## carbon dioxide (R-3c, No. 167)
LMBJ results
calculated energy band gap: 10.13 eV

## orthorhombic tridymite (SiO2) (C2221), +0.5% biaxial strain in the (001) plane
HSE results
calculated energy band gap: 7.36 eV
expt.: unstrained SiO2 (amorphous, fused silica): band gap = 8.9 eV

## fergusonite yttrium niobate
RS-DDH results
calculated energy band gap: 5.84 eV
expt.: band gap = 4.1 eV (powder, absorption edge and luminescence excitation)

## Sc2PbHfO6 (R3, No. 146), in the Sc2PbTiO6 lattice
DD-r2SCANH+SOC results
calculated energy band gap: 4.72 eV

## BaSrAsI (R3m, No. 160), (11-20) biaxial strain, ε = -0.8%
HSE results
calculated energy band gap: 2.02 eV

## 27R-silicon carbide, uniaxial strain ∥ [0001]: -2%
GFN1-xTB (tight binding) results
calculated energy band gap: 2.31 eV
expt.: unstrained SiC (6H, P63mc): band gap = 2.9 eV

## LiMgP (F-43m), on the lattice of LiMgAs
SCAN0 results
calculated energy band gap: 3.13 eV
expt.: unstrained LiMgP (cubic MgAgAs type (C1b, half-Heusler), F-43m): band gap = 2.3 eV (powder, 300 K, UV-Vis diffuse reflectance)

## La2Rh (Pnnm)
HSE results
calculated energy band gap: 0.00 eV